Simulation summary

Cd2ZnCl6, two-dimensional (2D) nanosheet, +1.2% equibiaxial in-plane strain
functional: LDA
E_vac − E_VBM: 8.0 eV

AlVGe2 (R3m), at 5 GPa
functional: PBEsol
dilatation ΔV/V: -5.646 %

Pb4Ge3Sn (P3m1, trigonal)
functional: r2SCAN
density of states within about 0.2 eV of the Fermi energy: 0.244 states/eV per atom

PbSi7C8 (Pm, monoclinic)
functional: r2SCAN
density ρ: 4.640 g/cm^3
mean nearest-neighbor separation: 1.896 Å
lattice parameter a: 5.473 Å
unit-cell parameter b: 3.148 Å
c: 10.38 Å
∠(a, c) of the conventional cell: 90.01 deg

beta-quartz silicon dioxide, (11-20)-plane biaxial strain: +2%
functional: r2SCAN
lattice parameter a: 5.113 Å
c: 5.655 Å
density ρ: 2.387 g/cm^3
mean nearest-neighbor separation: 1.616 Å
shortest center-to-vertex distance in the Si coordination polyhedron: 1.612 Å
d_max from Si to its first coordination shell: 1.620 Å
experimental value: unstrained SiO2 (high quartz, P6222): a = 4.999, c = 5.457 Å (high-temperature form); unstrained SiO2 (β-quartz, P6222): density 2.53 g/cm³ (high-temperature phase)

Sc2ZnPb (P4/mmm, tetragonal), uniaxial strain ∥ [100]: +3%
functional: PBE
density of states within about 0.2 eV of the Fermi energy: 0.674 states/eV per atom
mean carrier speed at the Fermi energy: 3.025 10⁵ m/s

Al2NP (R3m), +1.6% uniaxial strain along [1-100], other dimensions held
functional: r²SCAN+D3(BJ)-ATM
frequency of the lowest Γ-point optical mode (negative values denote imaginary frequencies): 161.9 1/cm

CsPbBr2Cl (P4/mmm, tetragonal)
functional: PET-MAD-S 1.6 (machine-learned potential)
remark: without LO-TO splitting
highest phonon wavenumber at q = 0 (without LO–TO splitting): 129 1/cm

Cd4S2SeTe (Cm, monoclinic), (001)-plane biaxial strain: -3%
functional: r2SCAN
remark: doubtful
orientationally averaged effective hole mass (harmonic average): 0.331 m_e

Mo2SSe3, two-dimensional (2D) nanosheet, uniaxially strained by +4% along a shortest lattice vector
functional: RPBE
E_strain: 14.06 meV/atom
σ2D (uniaxial, tensile positive): 3.455 N/m

Hf2Zr3O10 (R-3m, rhombohedral), (0001)-plane biaxial strain: +2%
functional: RPBE
orientationally averaged effective hole mass (harmonic average): 0.718 m_e

GeSi3C3Sn (P3m1), -0.75% biaxial strain in the (10-10) plane
functional: GFN1-xTB (tight binding)
average volume per atom: 14 A^3/atom

TaTiC2 (P4/mmm, tetragonal), uniaxially strained by +2.4% along [100], zero transverse strain
functional: LDA
density of states within about 0.2 eV of the Fermi energy: 0.305 states/eV per atom
mean carrier speed at the Fermi energy: 6.800 10⁵ m/s

ReCrO4 (Immm), +2.25% uniaxial strain along [001], other dimensions held
functional: PBE
net spin moment: 0.0 μB/atom

SnGe2Te3 (P-3m1, trigonal)
functional: SevenNet-l3i5 (machine-learned potential)
ΔHf: -0.1 eV atom⁻¹

RbAu (Pm-3m)
functional: r2SCAN
remark: without LO-TO splitting
highest phonon wavenumber at q = 0 (without LO–TO splitting): 71 1/cm

ZrGeSi2O8 (Imm2, orthorhombic)
functional: MACE-MPA-0 (machine-learned potential)
remark: without LO-TO splitting
highest phonon wavenumber at q = 0 (without LO–TO splitting): 887 1/cm

In6GaSb7 (R3m, rhombohedral), (0001)-plane biaxial strain: +1.6%
functional: PBE
lattice parameter a: 4.726 Å
c: 79.07 Å
density ρ: 5.246 g/cm^3
mean nearest-neighbor separation: 2.847 Å
shortest center-to-vertex distance in the Ga coordination polyhedron: 2.705 Å
d_max from Ga to its first coordination shell: 2.833 Å

Cu2Mn2AsSb (P21/m), -4.5% uniaxial strain along [100]
functional: SevenNet-0 (machine-learned potential)
average volume per atom: 16 A^3/atom

molysite (FeCl3) (R-3), +3% uniaxial strain along [11-20], other dimensions held
functional: rVV10
remark: not the ground state
largest local magnetic moment (spin contribution): 3.814 Bohr magnetons
E_strain: 2.926 meV/atom
uniaxial stress (tension positive): 1.292 GPa
experimental value: unstrained FeCl3 (R-3): ordered moment 4.3 μB (for Fe, 4.2 K, neutron diffraction)

InScO3 (C2/m, monoclinic)
functional: PBEsol
orientationally averaged effective hole mass (harmonic average): 2.721 m_e

GeSnS2Se2, two-dimensional (2D) nanosheet, +1.2% equibiaxial in-plane strain
functional: PBE+D3(BJ)
E_vac − E_VBM: 5.9 eV

Zn5S3Se2 (R3m, rhombohedral), 2 GPa
functional: r²SCAN+D3(BJ)-ATM
calculated E_gap: 2.2 eV

Mg2Zn3O5 (Cm, monoclinic)
functional: PBEsol
remark: doubtful
orientationally averaged effective hole mass (harmonic average): 0.718 m_e

TiWTaC3 (P3m1, trigonal)
functional: PBE
density of states within about 0.2 eV of the Fermi energy: 0.360 states/eV per atom

PbSi11 (P3m1, trigonal)
functional: GFN1-xTB (tight binding)
frequency of the lowest Γ-point optical mode (negative values denote imaginary frequencies): 29.90 1/cm

La2NiZnO6 (R-3, rhombohedral), uniaxial strain ∥ [0001]: +1.5%
functional: PBEsol
average volume per atom: 11 A^3/atom

4H-silicon carbide
functional: GW (G0W0 from PBE)
calculated minimum direct band gap: 4.288 eV
experimental value: SiC (cubic, F-43m): smallest direct gap 6.0 eV (300 K)

RhCo3 (Cmmm, orthorhombic)
functional: r2SCAN
net spin moment: 1.7 μB/atom

Na2SiO3 (sodium metasilicate) (Cmc21, orthorhombic), (010)-plane biaxial strain: +1.2%
functional: PBEsol
calculated E_gap: 3.8 eV

MgTi2O4 (Fd-3m, cubic), +2% equibiaxial strain in (001), other strain components zero
functional: MACE-MPA-0 (machine-learned potential)
E_strain: 10.49 meV/atom
direction-averaged in-plane stress σip (positive for tension): 7.258 GPa

Li2SnN2 (P-3m1, trigonal), sheared by +1.12% between the [0001] and [1-100] axes
functional: LDA
calculated minimum direct band gap: 2.286 eV